Computed values

## Pu3Si2 (P4/mbm)
PBEsol results
theoretical band gap: 0.00 eV

## Cd2Ga2O5 (R3m)
HSE06 results
theoretical band gap: 1.42 eV

## YNiLi (Pmma)
HISS results
theoretical band gap: 0.00 eV

## Y2OIBr (C2/m)
HSE06+D3(BJ) results
theoretical band gap: 0.49 eV

## Al2CS (P-4m2)
r2SCAN results
theoretical band gap: 0.80 eV

## LuFeSi (P4/nmm)
r2SCAN results
theoretical band gap: 0.00 eV

## ferroelectric LiTaO3 (R3c)
HSE06@PBE results
theoretical band gap: 5.65 eV
experiment: band gap 4.71 eV (UV absorption edge)

## SrCaNi4F12 (C2/m), +2% biaxial strain in the (001) plane
B1WC results
theoretical band gap: 4.97 eV

## PbHg3SeTe3 (Pmm2), lattice parameters set to PbCd3SeTe3 values
r2SCAN results
theoretical band gap: 0.66 eV

## Sc3SiS2 (Immm), +1% equibiaxial strain in (001)
r²SCAN+D3(BJ) results
theoretical band gap: 0.00 eV

## Sc8AsP3Sb4 (I4/mmm)
HSE03 results
theoretical band gap: 0.00 eV

## ZnBH5 (C2/c)
GLLB-SC results
theoretical band gap: 4.07 eV

## Zr5Sb4 (P6_3/mcm)
r2SCAN results
theoretical band gap: 0.00 eV

## CsRb3Pb2Sn2 (Pm)
PBEsol results
theoretical band gap: 0.00 eV

## CsCuC2 (P4/mmm)
HSE06 results
theoretical band gap: 2.96 eV

## tetragonal scheelite BiVO4, -0.8% equibiaxial strain in (001)
DSH results
theoretical band gap: 4.03 eV